{"compound": "TiSnO3", "space_group": "P21/m", "system": "(010)-oriented surface, 7.5-Å-thick slab", "method": "r2SCAN+rVV10", "surface energy per unit area [J/m²]": 0.70}
{"compound": "Chevrel phase Mo6PuSe8", "method": "r²SCAN", "electronic density of states near the Fermi level (within about 0.4 eV) [states/eV per atom]": 0.437, "spin polarization near E_F [%]": 31.17, "largest local spin magnetic moment μ_spin [μB]": 5.079}
{"compound": "AISe", "space_group": "Pna21", "system": "(010)-oriented surface, 8.5-Å-thick slab", "method": "HSE", "calculated direct gap E_g,dir [eV]": 1.926, "experiment": "bulk AgInSe2 (chalcopyrite, I-42d): band gap 1.24 eV (300 K)"}
{"compound": "Pd4TiHf2As4", "space_group": "P1", "system": "Zr-for-Hf substitution (ZrHf) (15-fold site), 1/6 substitution", "method": "r²SCAN", "a [angstrom]": 3.861, "b [angstrom]": 6.499, "lattice parameter c [angstrom]": 7.666, "mean distance between the dopant and its 15 nearest neighbours [angstrom]": 3.065, "ΔV/V (per-atom volumes) [%]": 0.169}
{"compound": "SnIn2TeO8", "space_group": "Cmmm", "system": "Sb-for-Sn substitution (SbSn), 1/4 substitution", "method": "r²SCAN", "a [angstrom]": 6.672, "b [angstrom]": 6.966, "lattice parameter c [angstrom]": 6.442, "mean distance between the dopant and its 6 nearest neighbours [angstrom]": 2.032, "ΔV/V (per-atom volumes) [%]": 0.703}
{"compound": "indium monobismuthide", "space_group": "P4/nmm", "method": "GGA-PBEsol", "a [angstrom]": 4.896, "lattice parameter c [angstrom]": 4.871, "crystallographic density D_x [g/cm³]": 9.210, "average nearest-neighbor distance [angstrom]": 3.130, "shortest interatomic distance [angstrom]": 3.130, "experiment": "a = 4.991, c = 4.776 Å (single crystal, single-crystal X-ray diffraction)"}
{"compound": "CaAl2O4", "space_group": "P21/m", "system": "C substituting for O (site 3 of 4), 6.25% C", "method": "EV93", "net μ_spin per cell [μB]": 1.999, "largest local spin magnetic moment μ_spin [μB]": 0.743}
{"compound": "Ge3Si8C", "space_group": "Cm", "system": "neutral Ge vacancy (next to 2 Ge and 2 Si), 36-atom cell", "method": "DFT-LDA", "electronic density of states near the Fermi level (within about 0.4 eV) [states/eV per atom]": 0.140}
{"compound": "InZnAg2", "space_group": "I4/mmm", "method": "BEEF-vdW", "electronic density of states near the Fermi level (within about 0.4 eV) [states/eV per atom]": 0.302}
{"compound": "Al2Pd5", "space_group": "C2/c", "system": "(001)-oriented surface, 10.7-Å-thick slab", "method": "r2SCAN+SOC", "remark": "doubtful: it includes the strain energy of another functional's geometry", "surface energy per unit area [J/m²]": 1.69}
{"compound": "Sn2RuLa5", "system": "(010)-oriented film, ≈12-Å-thick layer with the outermost La substituted by Y, indices in the ordered crystal's lattice basis", "method": "GGA-PBEsol", "electronic density of states near the Fermi level (within about 0.2 eV) [states/eV per atom]": 1.003}
{"compound": "AlCu3Ca4", "space_group": "Pmm2", "system": "neutral Ca vacancy (VCa) (next to 7 Cu), 32-atom host supercell, chemical potentials taken from the elemental phases", "method": "GGA-PBEsol", "defect formation energy [eV]": 2.05}